Computed values

rhombohedral magnesium zirconium arsenide (MgZrAs₂) [No. 166] | DFT (PBEsol) | density 5.430 g/cm³ | mean distance to the nearest neighbour 2.722 Å | lattice constant a 3.826 Å | lattice constant c 19.20 Å | mean distance from the As site to its 6 nearest neighbours 2.728 Å
cubic manganomanganic oxide [No. 216] | CHGNet 0.3.0 (machine-learned potential) (remark: without LO-TO splitting) | top optical phonon 459 cm-1; vs measured: Mn3O4 (tetragonal spinel, I41/amd): highest zone-centre phonon 660 cm⁻¹ (single crystal, 300 K, Raman scattering)
tetragonal cadmium mercury selenide (Cd₄HgSe₅) [No. 119] | PBEsol+D3(BJ) | bulk modulus 57 GPa
orthorhombic Pt₂GeSi [No. 51], +2% (001) biaxial strain | PET-OMAD-S (machine-learned potential) | energy relative to the unstrained cell 9.788 meV/atom | mean in-plane stress, positive in tension 5.044 GPa
orthorhombic hafnium vanadium tungsten silicide (HfVW₂Si₄) [No. 25] | DFT (r2SCAN) | volume 15 Å³/atom
rhombohedral AlGaSe₂Te [No. 160] | PBE+D3(BJ) | density of states within about 0.2 eV of the Fermi level 0.252 states/eV per atom
hexagonal BaZnGeSb₂ [No. 187] | DFT (r2SCAN) | density of states within about 0.2 eV of the Fermi level 0.145 states/eV per atom
rhombohedral manganese iron gallium silicide (Mn₃Fe₃GaSi) [No. 160], ε_[0001] = +1%, uniaxial | MACE-MPA-0 (machine-learned potential) | energy relative to the unstrained cell 1.053 meV/atom | uniaxial stress, positive in tension 2.855 GPa
orthorhombic intermetallic MoGa₄ [No. 71] | DFT (PBEsol) | energy of formation 0.1 eV/atom
orthorhombic GeSnO₃ [No. 38] | GW (G0W0 from PBE) | calculated smallest direct gap 3.908 eV
oldhamite (calcium monosulfide), ε_[001] = +1%, uniaxial | PET-OMAD-S (machine-learned potential) | energy relative to the unstrained cell 0.843 meV/atom | uniaxial stress, positive in tension 1.190 GPa
β-tritin tetranitride, ε_[112̄0] = +0.75%, uniaxial | DFT (PBE) | energy relative to the unstrained cell 0.217 meV/atom | uniaxial stress, positive in tension 0.603 GPa